Q: What does r2SCAN+rVV10 give for rhombohedral Li<sub>2</sub>PbGeBr<sub>6</sub> (space group R3)?
A: The energy offset between the first and second valence bands is 0.43 eV.

Task: estimate the r²SCAN result for Ba3Al(BO3)3 (space group R-3).
Answer: Ba 5p orbital occupancy per atom 5.9, occupied Ba 5p band center relative to the valence band maximum -10.58 eV, Al 3p orbital occupancy per atom 0.7, occupied Al 3p band center relative to the valence band maximum -4.74 eV, B 2p orbital occupancy per atom 1.1 and occupied B 2p band center relative to the valence band maximum -4.20 eV

Q: What does r2SCAN+rVV10 give for tetragonal Ga<sub>4</sub>GeSb<sub>2</sub>Te (space group I-42m)?
A: The C11 is 86.9 GPa, the C12 is 39.8 GPa, the C13 is 39.3 GPa, the C33 is 88.2 GPa, the C44 is 43.1 GPa and the C66 is 43.2 GPa.

Task: estimate the r²SCAN result for tetragonal La<sub>3</sub>Mg (space group I4/mmm).
Answer: unscreened intraband plasma energy 3.39 eV, smallest principal Drude plasma energy ħω_p 3.14 eV, lowest plasmon frequency 10.02 eV, Q<sub>LSP</sub> (−ε′/ε″) at 633 nm 0.78, solar absorptivity of the opaque material 29 % and luminous transmittance of a 10 nm thick film 23 %

Q: What does r²SCAN give for hexagonal LaMgPd (space group P-62m)?
A: The average Bader volume per La atom is 24.7 Å³, the average Bader volume per Mg atom is 9.7 Å³ and the average Bader volume per Pd atom is 37.7 Å³.

Task: estimate the r²SCAN result for cubic LiCe(BH<sub>4</sub>)<sub>3</sub>Cl (space group I-43m).
Answer: volume per atom 11 Å^3/atom

Task: estimate the r²SCAN result for hexagonal Zr<sub>3</sub>PdAl<sub>3</sub>Si<sub>2</sub> (space group P-62m).
Answer: Si 3p orbital occupancy per atom 3.0 and occupied Si 3p band centre relative to E<sub>F</sub> -3.71 eV

Task: estimate the r2SCAN+rVV10 result for tetragonal NaLiGa<sub>2</sub>Cl<sub>8</sub> (space group I-4m2).
Answer: nearest-neighbour Ga–Cl distance 2.17 Å, nearest-neighbour Li–Cl distance 2.76 Å and nearest-neighbour Na–Cl distance 2.79 Å

Q: What does r2SCAN+rVV10 give for C19H15N3OS (space group P21)?
A: The absolute value of eQV_zz/h at the sulfur nucleus is 36.5 MHz and the max. NQR freq. (S) is 20.3 MHz.

Q: What does r2SCAN+rVV10 give for rubidium lithium bismuth iodide (RbLi2BiI6) (space group R-3)?
A: The electron effective mass m* is 2.90 m_0.

Q: What does r²SCAN give for hexagonal LuAgSn (space group P-62m)?
A: The ω<sub>p</sub> is 1.85 eV, the v<sub>F</sub>,rms is 4.83 ×10⁵ m/s, the bulk resistivity × electron mean free path is 71.4 ×10⁻¹⁶ Ω m², the smallest principal plasma frequency is 1.53 eV, the ω<sub>p</sub>,max is 2.36 eV and the resistivity × MFP along the best axis is 46.5 ×10⁻¹⁶ Ω m².

Task: estimate the r²SCAN result for tetragonal YRh<sub>2</sub>B<sub>2</sub>C (space group I4/mmm).
Answer: shear modulus μ 56.0 GPa, elastic modulus 154 GPa, Poisson ratio 0.38, mass density 7.42 g/cm3, K 214 GPa and elastic anisotropy index Aᵁ 2.2

Task: estimate the r2SCAN+rVV10 result for triclinic C<sub>16</sub>H<sub>15</sub> (space group P-1).
Answer: energy offset between the first and second valence bands 1.09 eV

Q: What does r2SCAN+U shifted to the HSE06 gap give for FeAsO4 (space group P-1)?
A: The refractive index at 589 nm in a direction 15° from the b axis is 1.85, the index of refraction at 589 nm approximately perpendicular to the bc-plane is 1.88 and the n at 589 nm along the indicatrix axis 5° from the crystallographic c axis is 1.89.

Q: What does r2SCAN+rVV10 give for monoclinic C<sub>2</sub>H<sub>6</sub>F<sub>3</sub>NOSi (space group P2<sub>1</sub>/c)?
A: The volume per atom is 10 Å^3/atom.
Experiment gives C2H6F3NOSi (P21/c) a volume of 10.52 Å³/atom (133 K, diffraction).

Q: What does r²SCAN give for orthorhombic Cr<sub>2</sub>AsN (space group Pmmn)?
A: The computed bandgap is 0.0 eV.

Task: estimate the r²SCAN result for orthorhombic YbAuSn (space group Imm2).
Answer: wavelength of the reflectance dip 600 nm and reflectivity at the dip wavelength 52 %

Task: estimate the r²SCAN result for BaMnIrP2 (space group I-4m2).
Answer: nearest-neighbour Ir–P distance 2.35 Å, nearest-neighbour Mn–P distance 2.35 Å and nearest-neighbour Ba–P distance 3.40 Å

Q: What does r2SCAN shifted to the HSE06 gap give for tetragonal Li<sub>2</sub>CaSiS<sub>4</sub> (space group I-42m)?
A: The threshold energy for direct absorption of 1 per micrometer is 4.69 eV, the computed absorption onset relative to the band gap is 0.98 eV, the threshold energy for direct absorption of 10 per micrometer is 4.99 eV, the direct-transition absorption coefficient α(589 nm) is 0.00 per μm and the ideal PCE at 0.5 μm absorber thickness (direct transitions only) is 0.0 %.

Task: estimate the r2SCAN+rVV10 result for Gd3UO4Br4 (space group Amm2).
Answer: E<sub>f</sub> -3.1 eV per atom

Task: estimate the r²SCAN result for rhombohedral K<sub>2</sub>LiAlH<sub>6</sub> (space group R-3m).
Answer: lithium electric field gradient (V<sub>zz</sub>) 0.021 ×10²¹ V/m², Li-site field-gradient asymmetry parameter 0.00, absolute value of eQV_zz/h at the lithium nucleus 0.020 MHz and max. NQR freq. (Li) 0.010 MHz

Q: What does r²SCAN give for orthorhombic Pd<sub>8</sub>SnGe<sub>2</sub> (space group Immm)?
A: The volume-specific absorption cross-section σ<sub>abs</sub>/V of a small sphere in H₂O (400–700 nm) is 20 μm²/μm³ and the volume-specific absorption cross-section σ<sub>abs</sub>/V of a small sphere in H₂O (700–1350 nm) is 4.4 μm²/μm³.

Task: estimate the r2SCAN+rVV10 shifted to the HSE06 gap result for monoclinic Tl<sub>2</sub>PaI<sub>2</sub>Br<sub>4</sub> (space group C2/m).
Answer: long-wavelength index of refraction 1.98, ion-clamped dielectric constant 3.90, refractive index at a wavelength of 589 nm 2.02, Δn (long-wavelength limit) 0.027, optical anisotropy Δn (589 nm) 0.030 and Abbe's number 28

Q: What does r2SCAN+rVV10 give for cubic Cs<sub>2</sub>LiScAt<sub>6</sub> (space group Fm-3m)?
A: The nearest-neighbour Sc–At distance is 2.97 Å, the nearest-neighbour Li–At distance is 3.02 Å and the nearest-neighbour Cs–At distance is 4.24 Å.

Q: What does r2SCAN+rVV10 shifted to the HSE06 gap give for Cs2LiVSe4 (space group Fddd)?
A: The computed absorption onset relative to the band gap is 0.09 eV, the threshold energy for direct absorption of 10 per micrometer is 2.39 eV, the direct-transition absorption coefficient α(589 nm) is 0.64 per μm and the ideal PCE at 0.5 μm absorber thickness (direct transitions only) is 19.2 %.

Q: What does r²SCAN give for CrV2S4 (space group C2/m)?
A: The PDOS(E<sub>F</sub>) of chromium 3d orbitals per eV per atom of Cr is 0.037, the PDOS(E<sub>F</sub>) of vanadium 3d orbitals per eV per atom of V is 0.053 and the PDOS(E<sub>F</sub>) of sulfur 3p orbitals per eV per atom of S is 0.009.

Task: estimate the r²SCAN result for tetragonal Mg<sub>2</sub>Au<sub>2</sub>Sn (space group P4/mbm).
Answer: C11 106 GPa, C12 78.3 GPa, C13 67.3 GPa, C33 94.0 GPa, C44 38.0 GPa and C66 24.9 GPa

Task: estimate the r²SCAN result for tetragonal FeCu<sub>4</sub>ZnAl<sub>2</sub> (space group P4/mmm).
Answer: average Bader volume per Fe atom 12.0 Å³, average Bader volume per Cu atom 15.1 Å³, average Bader volume per Zn atom 12.4 Å³ and average Bader volume per Al atom 7.7 Å³

Task: estimate the r2SCAN+U result for triclinic K<sub>2</sub>MgNp<sub>3</sub>O<sub>12</sub> (space group P-1).
Answer: K 3p orbital occupancy per atom 6.0, occupied K 3p band center relative to the valence band maximum -12.41 eV, Np 6d orbital occupancy per atom 1.7, occupied Np 6d band center relative to the valence band maximum -3.45 eV, Np 5f orbital occupancy per atom 3.5 and occupied Np 5f band center relative to the valence band maximum -1.96 eV

Task: estimate the r²SCAN result for Nb14RuPt (space group Cmmm).
Answer: volume-specific absorption cross-section σ<sub>abs</sub>/V of a small sphere in H₂O (400–700 nm) 12 μm²/μm³ and volume-specific absorption cross-section σ<sub>abs</sub>/V of a small sphere in H₂O (700–1350 nm) 3.1 μm²/μm³

Task: estimate the r2SCAN+U result for K2FeNp3O12 (space group P-1).
Answer: average Bader volume per K atom 22.6 Å³, average Bader volume per Fe atom 7.5 Å³, average Bader volume per Np atom 14.1 Å³ and average Bader volume per O atom 16.3 Å³

Q: What does r²SCAN give for La3RuPt (space group P21/c)?
A: The La 5d orbital occupancy per atom is 2.1, the occupied La 5d band centre relative to E<sub>F</sub> is -1.97 eV, the La 4f orbital occupancy per atom is 0.2, the occupied La 4f band centre relative to E<sub>F</sub> is -1.83 eV, the Ru 4d orbital occupancy per atom is 7.4 and the occupied Ru 4d band centre relative to E<sub>F</sub> is -1.88 eV.